| formula | space group | method | volume [Å³ per atom] | experiment |
|---|---|---|---|---|
| MgFeGe2O6 | C2/c | r2SCAN+U | 11.2 | - |
| Ba₃Bi₂O₆ | I4/mmm | r2SCAN+rVV10 | 19.0 | - |
| corundum-type In2O3 | R-3c | DFT-HSE06 | 12.7 | volume = 12.61 Å³/atom (diffraction) |
| Fe7Ti3O15 | Cc | r2SCAN+U | 10.4 | - |
| RbNaPbO₃ | C2/c | r2SCAN+rVV10 | 16.9 | - |
| gamma-BaAlF5 | P21 | r2SCAN+rVV10 | 13.1 | volume = 13.47 Å³/atom (diffraction) |
| Ni₅SiO₄(BO₃)₂ | Pnma | r2SCAN+U | 9.0 | - |
| AgCoF₆ | P1̄ | r2SCAN+U | 13.1 | - |